Simulation summary

Co3Ga (space group Fm-3m), Ir substituting for Co (next to 8 Co), 1 in 24 by r2SCAN meta-GGA → substitution energy 0.1 eV
B20 RuSi, Te_Si center, sublattice concentration 1/16 by PBEsol+DMFT → largest lasting moment of a d shell in the paramagnet 0.109 μB, largest instantaneous moment of a d shell 1.438 μB
Al4AsSb3 (space group P3m1), (11-20) surface, 10.6 Å film by HSE06 hybrid DFT → surface energy 0.5 J/m²
monoclinic Ba2Li2S5Th(010) slab (space group C2/m), 8.4 Å thick by r2SCAN meta-GGA → ionization potential 4.8 eV
tetragonal N4Nb2TaTi (space group P4mm), neutral V_Ti center, 32-site supercell, all Δμ = 0 relative to the elemental phases by GGA-PBEsol → formation energy 2.5 eV
trigonal BeTe3Zn2 (space group P3m1) by GGA-PBEsol → calculated smallest direct gap 1.737 eV
tetragonal CuFSSr(100) slab (space group P4/nmm), 9.7 Å thick by HISS → calculated band gap 3.0 eV [measured: bulk CuFSSr (P4/nmm): band gap 3.1 eV]
tetragonal AuBiSr2 (space group P4/mmm), neutral V_Sr center, 32-site supercell by HSE06 hybrid DFT → density of states within about 0.4 eV of the Fermi level 0.281 states/eV per atom